Calculated properties

Task: estimate the DFT (PBEsol) result for Cs₂Na₂SeTe (P4mm).
Answer: static εr 9.2

Q: What does DFT (PBEsol) give for CsRbLi₂Mg₂O₄ (Cm)?
A: The static εr is 11.3.

Task: estimate the DFT (PBEsol) result for Sr₂SF₂ (P3̄m1).
Answer: static εr 8.6

Q: What does DFT (PBEsol) give for monoclinic Cu₂SiS₃ (under biaxial strain of -1.5% in the (001) plane) (remark: doubtful)?
A: The static εr is 11.2.

Task: estimate the DFT (PBEsol) result for TiSiO4 (P63mc).
Answer: static εr 4.8
As measured, Ti0.5Si0.5O2 (alloy) has a static permittivity of 23 (sol-gel film calcined at 600 C, 0.5 kHz to 13 MHz, approximate).

Task: estimate the DFT (PBEsol) result for RbNaPtF₆ (P312).
Answer: static εr 4.8

Q: What does r²SCAN+D3(BJ) give for YAlF₆ (Fm3̄m)?
A: The static εr is 5.1.

Q: What does r2SCAN meta-GGA give for CdZn3W4O16 (P2) (+2% biaxial strain in the (100) plane)?
A: The static εr is 19.7.

Q: What does r2SCAN meta-GGA give for zinc-blende BP (F-43m)?
A: The static εr is 8.8.
Measurements on BP (F-43m) find a static permittivity of 11 (zincblende, 300 K).

Task: estimate the r²SCAN+D3(BJ)-ATM result for n = 2 Ruddlesden–Popper Sr₃Ti₂O₇ (under biaxial strain of +0.8% in the (001) plane).
Answer: static εr 376.0
When unstrained Sr3Ti2O7 (Ruddlesden-Popper n=2, I4/mmm) is measured, the static permittivity is 57.9 (ceramic, 300 K, dielectric measurement).

Task: estimate the DFT (PBEsol) result for NaAgGa₂S₂Te₂ (C2) (remark: doubtful).
Answer: static εr 11.5

Q: What does r2SCAN meta-GGA give for CsGeSe3 (P-1) (on the lattice of CsSnSe3)?
A: The static εr is 8.7.

Task: estimate the r2SCAN meta-GGA result for rutile TiO2 (P42/mnm) (remark: doubtful: two programs disagree under PBEsol).
Answer: static εr 479.7
When TiO2 (P42/mnm) is measured, the static permittivity is 173 (rutile, single crystal, along the principal crystal axis).

Task: estimate the DFT (PBEsol) result for Ta₂O₅ (C2/m) (under biaxial strain of +2% in the (100) plane).
Answer: static εr 14.9
Experiment gives unstrained Ta2O5 (phase not stated) a static permittivity of 25 (298 K, approximate).

Task: estimate the r2SCAN meta-GGA result for Lu₂C₃N₆ (R3̄c) (+0.8% [11̄00] uniaxial strain).
Answer: static εr 8.4

Task: estimate the r2SCAN meta-GGA result for Na₄AgCl₅ (R3̄m).
Answer: static εr 6.4

Q: What does DFT (PBEsol) give for Li3P (Pm-3n) (remark: doubtful)?
A: The static εr is 16.5.

Q: What does r²SCAN+D3(BJ)-ATM give for Cs₂HOCl (P2₁/m)?
A: The static εr is 6.9.

Q: What does r2SCAN meta-GGA give for Na₂AcLaSe₄ (P2/m)?
A: The static εr is 13.8.

Q: What does DFT (PBEsol) give for GaSnIO₆ (P312) (remark: doubtful: two programs disagree under PBEsol)?
A: The static εr is 29.3.

Q: What does r2SCAN meta-GGA give for BeZn3S4 (R3m) (+2.4% uniaxial strain along [1-100])?
A: The static εr is 8.5.

Q: What does DFT (PBEsol) give for Sc₂S₃ (C2/m) (-1.5% [010] uniaxial strain) (remark: doubtful)?
A: The static εr is 20.6.

Q: What does DFT (PBEsol) give for Sr₄Ti₃O₁₀ (I4/mmm) (under biaxial strain of -0.5% in the (001) plane)?
A: The static εr is 182.6.
In experiments on unstrained Sr4Ti3O10 (I4/mmm), the static permittivity is 76.1 (ceramic, at 2.2 GHz).

Task: estimate the r²SCAN+D3(BJ) result for Na₂TeO₄ (I4/mmm).
Answer: static εr 33.2